Calculated properties

wurtzite GaBi (P63mc), at 2 GPa; LAK; density of states within about 0.2 eV of the Fermi level: 0.041 states/eV per atom
YRe2SiC (Cmcm), under 8 GPa pressure; PW91; density of states within about 0.2 eV of the Fermi level: 0.422 states/eV per atom
PbZn2Se3 (Immm); GGA-PBE; density of states within about 0.2 eV of the Fermi level: 0.151 states/eV per atom
NiAs-type NiBi (P63/mmc), +2% uniaxial strain along [0001], other dimensions held; optB88-vdW; density of states within about 0.2 eV of the Fermi level: 0.675 states/eV per atom; mean Fermi velocity: 6.019 10⁵ m/s; energy relative to the unstrained cell: 2.899 meV/atom; uniaxial stress, positive in tension: 2.287 GPa
trigonal BaSi2 (P-3m1), -1.5% biaxial strain in the (0001) plane; GGA-PBEsol; density of states within about 0.2 eV of the Fermi level: 0.316 states/eV per atom; mean Fermi velocity: 5.584 10⁵ m/s
δ-TaN (Fm-3m); GGA-PBE; density of states within about 0.2 eV of the Fermi level: 0.425 states/eV per atom; shear modulus (Hill average): 118.4 GPa; Young's modulus (Hill average): 317.6 GPa; elastic constant C11: 720.3 GPa; elastic constant C12: 139.6 GPa; elastic constant C44: 58.27 GPa [measured: TaN (hcp): Young's modulus = 575.6 GPa]
TaRuCoAl (P4mm); GGA-PBE; density of states within about 0.2 eV of the Fermi level: 0.567 states/eV per atom; mean Fermi velocity: 2.846 10⁵ m/s; Drude plasma energy (mean over directions): 3.543 eV; Drude plasma energy (in the basal plane): 4.126 eV; resistivity times mean free path, ρλ (mean over directions): 14.44 10⁻¹⁶ Ω m²; resistivity times mean free path, ρλ (in the basal plane): 10.63 10⁻¹⁶ Ω m²
MnFePd6 (Fm-3m), lattice fixed to that of MnFeNi6; GGA-PBEsol; density of states within about 0.2 eV of the Fermi level: 0.804 states/eV per atom; spin polarisation near the Fermi level: 0.26 %; largest spin moment on one atom: 3.135 μB
ZrMoN2 (P-6m2); GGA-PBEsol; density of states within about 0.2 eV of the Fermi level: 0.417 states/eV per atom; mean Fermi velocity: 4.782 10⁵ m/s; shear modulus (Hill average): 69.79 GPa; Young's modulus (Hill average): 191.7 GPa; elastic constant C11: 335.1 GPa; elastic constant C12: 269.3 GPa
Cd3SSe2 (P-3m1); DFT-LDA (remark: doubtful); density of states within about 0.2 eV of the Fermi level: 0.293 states/eV per atom
Ge7C (R3); GFN1-xTB (tight binding); density of states within about 0.2 eV of the Fermi level: 0.174 states/eV per atom; shear modulus (Hill average): 34.13 GPa; Young's modulus (Hill average): 88.58 GPa; elastic constant C11: 122.1 GPa; elastic constant C12: 51.52 GPa; elastic constant C13: 49.57 GPa
bcc Mo; GGA-PBE; density of states within about 0.2 eV of the Fermi level: 0.634 states/eV per atom; mean Fermi velocity: 7.734 10⁵ m/s; shear modulus (Hill average): 117.2 GPa; Young's modulus (Hill average): 305.7 GPa; elastic constant C11: 459.7 GPa; elastic constant C12: 161.0 GPa [measured: shear modulus = 126 GPa (bcc), Young's modulus = 317 GPa (bcc, 293 K), C11 = 463.7 GPa (single crystal, 273 K), C12 = 176 GPa (bcc, single crystal, 298 K)]
ScNbS4 (P-6m2); optB88-vdW; density of states within about 0.2 eV of the Fermi level: 0.633 states/eV per atom
HfMoN2 (P4/mmm), lattice fixed to that of TiMoN2; r²SCAN; density of states within about 0.2 eV of the Fermi level: 0.539 states/eV per atom; mean Fermi velocity: 5.840 10⁵ m/s
Pt3N (P6322); r²SCAN; density of states within about 0.2 eV of the Fermi level: 0.422 states/eV per atom
Ni6MgAlC2 (P4/mmm), +3% biaxial strain in the (001) plane; DFT-LDA; density of states within about 0.2 eV of the Fermi level: 0.567 states/eV per atom
hexagonal Ni3Sn; GGA-PBEsol (remark: doubtful); density of states within about 0.2 eV of the Fermi level: 0.584 states/eV per atom
Au6CSi2 (P-62m), under 16 GPa pressure; PBE+D3; density of states within about 0.2 eV of the Fermi level: 0.392 states/eV per atom
TaWMo2As4 (Pmm2); r2SCAN+rVV10; density of states within about 0.2 eV of the Fermi level: 0.485 states/eV per atom
NbS2, sheet; GGA-PBE; density of states within about 0.2 eV of the Fermi level: 0.889 states/eV per atom
PtNiGeSi (Pm); r2SCAN+rVV10; density of states within about 0.2 eV of the Fermi level: 0.249 states/eV per atom
Pd3HgCd3Sn (Pm), biaxial ε_∥ = -2%, (100) plane; GGA-PBE; density of states within about 0.2 eV of the Fermi level: 0.335 states/eV per atom; mean in-plane stress, positive in tension: -2.611 GPa
half-Heusler PdMnSb (F-43m); GGA-PBEsol; density of states within about 0.2 eV of the Fermi level: 0.274 states/eV per atom; mean Fermi velocity: 7.928 10⁵ m/s; spin polarisation near the Fermi level: 62.36 %; largest spin moment on one atom: 3.847 μB; Drude plasma energy (mean over directions): 5.097 eV; resistivity times mean free path, ρλ (mean over directions): 16.43 10⁻¹⁶ Ω m² [measured: ordered moment = 3.95 μB (for Mn, XMCD sum rules)]
BaIr2P2 (I4/mmm); GGA-PBE; density of states within about 0.2 eV of the Fermi level: 0.506 states/eV per atom
γ-TiCu (P4/nmm), -1% axial strain in the [001] direction; LDA (VWN); density of states within about 0.2 eV of the Fermi level: 0.617 states/eV per atom; mean Fermi velocity: 3.651 10⁵ m/s
CaCu5 (P6/mmm); GGA-PBEsol; density of states within about 0.2 eV of the Fermi level: 0.429 states/eV per atom; melting point: 1265 K [measured: melting point = 1223 K]
Heusler LaAu2In (Fm-3m); r2SCAN+rVV10; density of states within about 0.2 eV of the Fermi level: 0.442 states/eV per atom; mean Fermi velocity: 7.927 10⁵ m/s
LaAg2 (P6/mmm), on the lattice of LaCu2; r²SCAN; density of states within about 0.2 eV of the Fermi level: 0.568 states/eV per atom; mean Fermi velocity: 5.935 10⁵ m/s
cubic BaMoO3; r²SCAN; density of states within about 0.2 eV of the Fermi level: 0.379 states/eV per atom; shear modulus (Hill average): 93.44 GPa; Young's modulus (Hill average): 241.6 GPa; elastic constant C11: 319.6 GPa; elastic constant C12: 131.7 GPa; elastic constant C44: 93.13 GPa [measured: shear modulus = 94 GPa (cubic perovskite)]
Ag2InSn (P3m1); optB88-vdW (remark: doubtful); density of states within about 0.2 eV of the Fermi level: 0.366 states/eV per atom
L12 Pd3Fe; r²SCAN; density of states within about 0.2 eV of the Fermi level: 0.625 states/eV per atom; mean Fermi velocity: 3.835 10⁵ m/s; spin polarisation near the Fermi level: -48.89 %; largest spin moment on one atom: 3.520 μB [measured: ordered moment = 2.7 μB (Cu3Au type, for Fe)]
W2AuAl5 (P4/mmm), at 5 GPa; SCAN; density of states within about 0.2 eV of the Fermi level: 0.160 states/eV per atom